DFT results

ZnCs2Ge3Se8 [P2_12_12_1] / DFT-LDA / E_form: -0.62 eV atom⁻¹
Pb4(BO3)2(SO4) [P21/c] / HSEsol / E_form: -1.73 eV atom⁻¹
strontium zirconate (SrZrO3) [Pnma] / PBE+D3 / E_form: -3.38 eV atom⁻¹; vs measured: formation enthalpy -1767.3 kJ/mol, or -3.6634 eV/atom (298 K)
indium(III) telluride (In2Te3) [Imm2], using the r2SCAN-rVV10 relaxed structure / RPA / E_form: -0.40 eV atom⁻¹; vs measured: In2Te3 (F-43m): formation enthalpy -0.408 eV/atom (298 K)
zircon-type cerium vanadate / PBE+D3 / E_form: -2.96 eV atom⁻¹
rock-salt ZrN [Fm-3m] / RPBE / E_form: -1.55 eV atom⁻¹; vs measured: formation enthalpy -365.3 kJ/mol (298.15 K)
scheelite-type CaMoO4 [I41/a] / PBE+D3 / E_form: -2.58 eV atom⁻¹; vs measured: formation enthalpy -1546.8 kJ/mol, or -2.6719 eV/atom (298 K)
Ba3Sr2Ti5O15 [C2/m] / rVV10 / E_form: -3.36 eV atom⁻¹
BaAg2SnS4 [I222] / PBE+D3 / E_form: -0.80 eV atom⁻¹
δ-yttrium sulfide [P2_1/m] / r²SCAN+D3 / E_form: -2.43 eV atom⁻¹; vs measured: formation enthalpy -1180 kJ/mol (298 K)
samarium scandate (SmScO3) [Pnma] / r²SCANh / E_form: -3.86 eV atom⁻¹
Ga3Nb5 [I4/mcm] / revPBE+D3 / E_form: -0.38 eV atom⁻¹; vs measured: formation enthalpy -212 kJ/mol (give or take 0.018, by direct synthesis calorimetry)
monoclinic germanium phosphide / r2SCAN meta-GGA / E_form: -0.02 eV atom⁻¹; vs measured: formation enthalpy -21 kJ/mol (298.15 K)
Al3Pd2Sm [P6/mmm] / HSE06+D3 / E_form: -0.99 eV atom⁻¹
orthorhombic perovskite sodium magnesium fluoride / HSE06 hybrid DFT / E_form: -3.37 eV atom⁻¹; vs measured: formation enthalpy -1716 kJ/mol (298 K)
L21 MnRu2Ge / PET-OMat (a learned potential that was trained on PBE), at its own relaxed structure and not DFT's / E_form: -0.24 eV atom⁻¹
Pt3Li2B [P4_332] / BLYP / E_form: -0.68 eV atom⁻¹
lithium metagermanate (Li2GeO3) [Cmc2_1] / revPBE+D3 / E_form: -1.99 eV atom⁻¹
osmium tetroxide (OsO4) [C2/c] / r2SCAN meta-GGA / E_form: -1.02 eV atom⁻¹; vs measured: formation enthalpy -386 kJ/mol (298 K)
phenacite (beryllium silicate) / DFT-LDA / E_form: -3.12 eV atom⁻¹; vs measured: formation enthalpy -2145.6 kJ/mol (phenakite, 298.15 K)
indium monotelluride (InTe) [Fm-3m] / r²SCANh / E_form: -0.40 eV atom⁻¹; vs measured: InTe (I4/mcm): formation enthalpy -0.373 eV/atom (298 K)
Mo3Zn2O8 [P6_3mc] / PBE+D3 / E_form: -1.80 eV atom⁻¹
scheelite-type hafnium germanate / DFT (PBE) / E_form: -2.53 eV atom⁻¹
CuBaSeF [P4/nmm] / rev-vdW-DF2 / E_form: -2.12 eV atom⁻¹
X2 phase yttrium orthosilicate / r²SCAN+D3 / E_form: -3.69 eV atom⁻¹; vs measured: formation enthalpy -2868 kJ/mol, or -3.716 eV/atom (high-temperature drop solution calorimetry)
C14 Fe2Sc [P6_3/mmc] / DFT (PBE) / E_form: -0.26 eV atom⁻¹
olivine-type Mg2GeSe4 / MS2 / E_form: -0.93 eV atom⁻¹
titanium tetrachloride (TiCl4) [P2_1/c] / vdW-DF-cx / E_form: -1.73 eV atom⁻¹
rock-salt yttrium monosulfide / r²SCAN+D3 / E_form: -2.32 eV atom⁻¹
cobalt diphosphide (CoP2) [P2_1/c] / DFT (PBEsol) / E_form: -0.68 eV atom⁻¹
AsSeI [P2_1/c] / AM05 / E_form: -0.20 eV atom⁻¹
AgZr2 [I4/mmm] / vdW-DF2 / E_form: -0.11 eV atom⁻¹